Computed values

HISS+SOC gives Mg5 Te6 Zn1 in P3̄1m (uniaxial [0001] strain of +2%, laterally clamped) a calculated band-gap energy of 0.57 eV.
r2SCAN gives Hg2 Mg3 S4 Se1 in R3m a ΔHf of -1.07 eV atom⁻¹.
r2SCAN+D3(BJ) predicts that B1 I3 in P6₃/m (at a pressure of 8 GPa) has a softest optical mode frequency at q = 0 (negative if unstable) of 56.32 cm-1.
HSE06 gives Al1 Rh1 Sr1 Zr1 in F4̄3m a ΔHf of -0.19 eV atom⁻¹.
LDA gives Ca2 Hg1 Si1 in Fm3̄m a ΔHf of -0.57 eV atom⁻¹.
Experiment gives unstrained Cr3 Si1 (Pm-3n) a volume of 11.81 Å³/atom (diffraction). SevenNet-0 (machine-learned potential) gives Cr3 Si1 in Fm3̄m (+1.6% axial strain in the [001] direction) a mean atomic volume of 11.3 A^3/atom.
r2SCAN+D3(BJ) gives F1 Ga1 S1 in P3m1 a mean atomic volume of 19.1 A^3/atom.
HSE06 predicts that C2 Ge3 Ta2 Zr3 in Fmmm has an electronic DOS in a window of about ±0.4 eV centered on the Fermi energy of 0.577 states/eV per atom and a highest Γ-point phonon frequency of the simulation cell of 647.9 cm-1.